{"formula": "Fe1 Ni5", "sg": "P2/m", "xc": "r²SCAN+rVV10", "V/N [Å3/atom]": 10.6}
{"formula": "ordered ZnGe0.5Si0.5Sb2", "sg": "I-4", "xc": "HSE06 hybrid DFT", "V/N [Å3/atom]": 28.1}
{"formula": "ordered SnS0.25Se0.25Te0.5", "sg": "Pm", "xc": "r²SCAN+rVV10", "V/N [Å3/atom]": 29.4}
{"formula": "ordered Cd0.75Zn0.25Se0.25Te0.75", "sg": "R3m", "case": "-2.25% (10-10) biaxial strain", "xc": "r2SCAN meta-GGA", "V/N [Å3/atom]": 31.1}
{"formula": "Nb2 Si6 W1", "sg": "C222", "xc": "WC", "V/N [Å3/atom]": 14.1}
{"formula": "As2 O7 Zn2", "sg": "C2/m", "case": "at a pressure of 15 GPa", "xc": "mBEEF", "V/N [Å3/atom]": 10.9, "experiment": "As2 O7 Zn2 (C2/c) at ambient pressure: volume 12.13 Å³/atom (240 K, diffraction)"}
{"formula": "Br2 Cs1 In1", "sg": "R-3m", "xc": "PET-OMAD-S (machine-learned potential)", "V/N [Å3/atom]": 39.9}
{"formula": "ordered PbSi0.5Ge1.5", "sg": "Imm2", "xc": "HSE06 hybrid DFT", "V/N [Å3/atom]": 28.0}
{"formula": "wurtzite CdSe", "sg": "P63mc", "case": "-0.5% biaxial strain in the (10-10) plane", "xc": "PBEsol+D3(BJ)", "V/N [Å3/atom]": 27.3, "experiment": "unstrained CdSe (P63mc): volume 28.05 Å³/atom (diffraction)"}
{"formula": "ordered Sr0.5Ca0.5Si2", "sg": "P-3m1", "xc": "r2SCAN meta-GGA", "V/N [Å3/atom]": 22.5}
{"formula": "InSbSe3", "sg": "Cmc21", "xc": "DFT-LDA", "V/N [Å3/atom]": 25.5}
{"formula": "ordered In0.5Al0.5P0.5As0.5", "sg": "Cm", "xc": "r2SCAN meta-GGA", "V/N [Å3/atom]": 24.2}